DFT results

compound	space group	functional	formation energy per atom [eV/atom]	observed
yttrium iron garnet (Y₃Fe₅O₁₂)	-	PBE+D3	-2.21	formation enthalpy -4980 kJ/mol (cubic garnet, powder, 298 K, oxide melt drop solution calorimetry)
VCl3	R-3	PBEsol	-1.30	formation enthalpy -580.8 kJ/mol (298 K, standard value quoted from the CRC Handbook)
Rb₂Zn₃(SeO₃)₄	No. 14	PBE	-1.23	-
LiZnP	No. 216	PBE	-0.57	-
MnPt	P4/mmm	LAK	-0.76	-
monoclinic HfO₂	-	revPBE	-3.29	formation enthalpy -1140 kJ/mol (monoclinic, 298 K)
EuMnO3	Pnma	PBEsol	-2.50	-
LuFe₂O₄	No. 166	LAK	-2.44	-